DFT results

In experiments on ScCl3 (R-3), the formation enthalpy is -922 kJ/mol (298 K). When ScCl3 in R-3 is calculated with DFT (r2SCAN), the energy of formation is -2.44 eV per atom.

When C1b MnPtSn is calculated with vdW-DF-cx, the energy of formation is -0.26 eV per atom.

When Heusler Ru2TiSn in Fm-3m is calculated with DFT (PBE), the energy of formation is -0.55 eV per atom.

When Zr5Ge3 in P63/mcm is calculated with DFT (PBE), the energy of formation is -0.81 eV per atom.

When Ta5Ge3 in I4/mcm is calculated with vdW-DF2, the energy of formation is -0.10 eV per atom.

We ran OFR2 on Na2CdGe2S6 in Cc and found that its energy of formation is -0.73 eV per atom.

Experiment gives NbN (phase not stated) a formation enthalpy of -235.1 kJ/mol (298 K). When rock-salt niobium nitride is calculated with RPBE, the energy of formation is -0.78 eV per atom.

Measurements on Mg3Sb2 (P-3m1) find a formation enthalpy of -313 kJ/mol, or -0.649 eV/atom (trigonal, 298 K). We ran DFT (r2SCAN) on magnesium antimonide (Mg3Sb2) in P-3m1 and found that its energy of formation is -0.50 eV per atom.

As measured, FeOCl (Pmmn) has a formation enthalpy of -411 kJ/mol (powder, 298.15 K, HCl solution calorimetry). When iron oxychloride (FeOCl) in Pmmn is calculated with DFT (PBE), the energy of formation is -1.05 eV per atom.

Measurements on HgCl2 (Pnma) find a formation enthalpy of -224.3 kJ/mol, or -0.7749 eV/atom (298.15 K). We ran BEEF-vdW on HgCl2 in Pnma (remark: it relaxed far from the starting structure) and found that its energy of formation is -0.70 eV per atom.

When Ba2Cu3O4Cl2 in I4/mmm is calculated with HSE06+D3, the energy of formation is -1.71 eV per atom.

In the lab, Tl2O (R-3m) shows a formation enthalpy of -178.7 kJ/mol (298 K). We ran HSE06, corrected for spin-orbit coupling on thallium(I) oxide (Tl2O) in R-3m and found that its energy of formation is -0.41 eV per atom.